Simulation summary

## InLi6N3 [C2/m]
r²SCAN results
calculated VBM–CBM gap: 1.94 eV

## Ta2Zn4O9 [P-3c1]
HSE results
calculated VBM–CBM gap: 4.81 eV

## PbBaO2 [C2/c]
HSE results
calculated VBM–CBM gap: 2.57 eV

## Ti5Ge4 [P41212]
r²SCAN results
calculated VBM–CBM gap: 0.00 eV

## Ruddlesden-Popper Ba2PbO4 [I4/mmm], start: r²SCAN
GW (G0W0 from r²SCAN) results
calculated VBM–CBM gap: 2.68 eV
lab value: optical gap = 1.45 eV (from a Tauc plot, at an unstated temperature, by diffuse reflectance, on a powder)

## W2AlCsO8 [P-3m1]
HSE results
calculated VBM–CBM gap: 6.31 eV

## IrGd2O6 [P2/c]
HSE results
calculated VBM–CBM gap: 1.94 eV

## ScNa3F6 [P21/c]
r²SCAN+rVV10 results
calculated VBM–CBM gap: 7.96 eV

## Ta2Ag2O7 [Fd-3m]
r²SCAN results
calculated VBM–CBM gap: 0.00 eV

## 2H-WSe2 [P63/mmc]
G0W0 with spin-orbit coupling results
calculated VBM–CBM gap: 1.39 eV
lab value: band gap = 1.2 eV (2H)

## V3CoN4 [P63/mmc]
r²SCAN results
calculated VBM–CBM gap: 0.00 eV

## SnBeCuLiS4 [Pc]
HSE results
calculated VBM–CBM gap: 2.65 eV

## BaPbS2 [Amm2]
HSE results
calculated VBM–CBM gap: 2.70 eV

## SiNF [P-3m1]
DD-RSH-CAM results
calculated VBM–CBM gap: 6.04 eV

## V16Zn6GdNaO48 [P1]
HSE results
calculated VBM–CBM gap: 3.75 eV

## BaBiBO6Te [R3]
r²SCAN results
calculated VBM–CBM gap: 3.82 eV